Simulation summary

According to r²SCAN, InSn2 (I4/mmm) has an electronic density of states near the Fermi level (within about 0.2 eV) of 0.468 states/eV per atom, a mean Fermi velocity ⟨v<sub>F</sub>⟩ of 11.55 10⁵ m/s, a direction-averaged Drude plasma frequency of 9.576 eV, a basal-plane Drude plasma energy ħω_p of 10.07 eV, a ħω_p,c of 8.514 eV and a direction-averaged ρλ of 8.051 10⁻¹⁶ Ω m².
At the r2SCAN-L level, HfSiC2 (Cm) (remark: doubtful) shows a hole effective mass m<sub>h</sub>* harmonically averaged over directions of 1.401 m_0.
According to HISS, rhombohedral F<sub>6</sub>FeFr (R-3) (lattice parameters set to FrOsF<sub>6</sub> values) has a magnetic moment of 0.38 μB/atom.
At the r²SCAN level, tetragonal As<sub>2</sub>GaIn<sub>2</sub>P (I-4m2) shows a lowest zone-center optical phonon frequency (negative if imaginary) of 61.22 cm^-1, a lattice thermal conductivity (κ<sub>xx</sub> + κ<sub>yy</sub> + κ<sub>zz</sub>)/3 at 300 K of 24.43 W m⁻¹ K⁻¹, a κ<sub>L</sub> perpendicular to c at 300 K of 26.36 W m⁻¹ K⁻¹, a c-axis lattice thermal conductivity at 300 K of 20.57 W m⁻¹ K⁻¹ and a mean κ<sub>lat</sub> of the monoisotopic crystal at T = 300 K of 24.56 W m⁻¹ K⁻¹.
At the PET-MAD-S 1.6 (machine-learned potential) level, trigonal LiSTeY (P3m1) shows a V/N of 26.6 A^3/atom.
According to r²SCAN, orthorhombic AsBe<sub>4</sub>Na<sub>4</sub>P<sub>3</sub> (Imm2) has a formation energy from the elements of -0.57 eV per atom.
According to r²SCAN, tetragonal C<sub>4</sub>GeSi<sub>3</sub> (P-4m2) has a density ρ of 3.971 g cm⁻³, an average distance from each atom to its closest neighbor of 1.900 Å, a unit-cell parameter a of 3.118 Å, a lattice constant c of 8.812 Å and a mean distance d<sub>avg</sub> of the 4 nearest atoms from the Ge site of 1.957 Å.
According to PET-MAD-S 1.6 (machine-learned potential), rhombohedral Cs<sub>2</sub>K<sub>2</sub>P<sub>2</sub>Zn (R-3m) (-0.75% isotropic strain within the (11-20) plane) has a V/N of 38.1 A^3/atom.
According to HISS, orthorhombic Cu<sub>4</sub>FeRh (Amm2) has a V/N of 12.7 A^3/atom.
In the lab, unstrained Cu2S4SnZn (I-4) shows a highest zone-centre phonon of 352 cm⁻¹ (single crystal, polarised Raman scattering). At the PET-OMAD-S (machine-learned potential) level, kesterite-type Cu<sub>2</sub>S<sub>4</sub>SnZn (+3.6% (001) biaxial strain, out-of-plane dimension fixed) (remark: without LO-TO splitting) shows a highest-frequency Γ mode without LO–TO splitting of 300 cm^-1.
According to PET-OMat-S (machine-learned potential), tetragonal Au<sub>2</sub>V (I4/mmm) (remark: not the ground state; without LO-TO splitting) has a highest-frequency Γ mode without LO–TO splitting of 189 cm^-1.
At the r²SCAN level, tetragonal AgCa<sub>2</sub>Cd (P4/mmm) shows a phonon-limited basal-plane resistivity at 300 K of 11.62 micro-ohm cm, a phonon contribution to the c-axis resistivity at 300 K of 12.77 micro-ohm cm, an EPC constant λ of 0.367 and a 300 K electron mean free path of 8.855 nm.
At the optB88-vdW level, Ru2RhAg (Pmmm) shows an electronic density of states near the Fermi level (within about 0.2 eV) of 1.327 states/eV per atom and a mean Fermi velocity ⟨v<sub>F</sub>⟩ of 3.150 10⁵ m/s.
According to r²SCAN, orthorhombic B<sub>2</sub>CaTe<sub>4</sub> (Cccm) has a V/N of 27.0 A^3/atom.
According to r²SCAN, 2H-CSi (P6<sub>3</sub>mc) (+2.4% (11-20) biaxial strain, out-of-plane dimension fixed) has an average distance from each atom to its closest neighbor of 1.904 Å, a shortest Si nearest-neighbour distance of 1.904 Å and a longest center-to-vertex distance in the Si coordination polyhedron of 1.939 Å.
According to HSE, rhombohedral Hf<sub>2</sub>PtV<sub>3</sub> (R-3m) has an elastic constant C<sub>33</sub> of 339.8 GPa, an elastic constant C<sub>44</sub> of 91.80 GPa, a Hill-averaged Poisson ratio of 0.315, an aggregate compressional wave velocity V<sub>P</sub> of 5.015 km/s, an aggregate shear-wave velocity V<sub>S</sub> of 2.607 km/s and a Debye temperature from elastic constants of 343.4 K.
According to r²SCAN, Ga2AlP2As (P-3m1) has a bulk modulus B<sub>0</sub> of 95 GPa.
At the r²SCAN level, MgAgSb (P63mc) shows an electronic density of states near the Fermi level (within about 0.2 eV) of 0.105 states/eV per atom.
According to r²SCAN, orthorhombic PtSe<sub>4</sub>Sn (Imma) (remark: without LO-TO splitting) has a highest-frequency Γ mode without LO–TO splitting of 230 cm^-1.
At the HSE level, orthorhombic GaHfMgZn (Pmmm) (+0.75% isotropic strain within the (010) plane) shows a V/N of 17.8 A^3/atom.
According to PBEsol+DMFT, orthorhombic GeSi<sub>3</sub>VW (Amm2) has a calculated energy gap of 0.00 eV.
According to mBEEF, zinc-blende BeS (F-43m) has a V/N of 14.3 A^3/atom.
At the r²SCAN level, rhombohedral Al<sub>5</sub>Bi<sub>3</sub>Ga<sub>2</sub>P<sub>4</sub> (R3m) shows an electronic density of states near the Fermi level (within about 0.4 eV) of 0.082 states/eV per atom.
According to HSE, hexagonal AlN<sub>2</sub>STi<sub>4</sub> (P-6m2) has a bulk modulus B<sub>0</sub> of 180 GPa.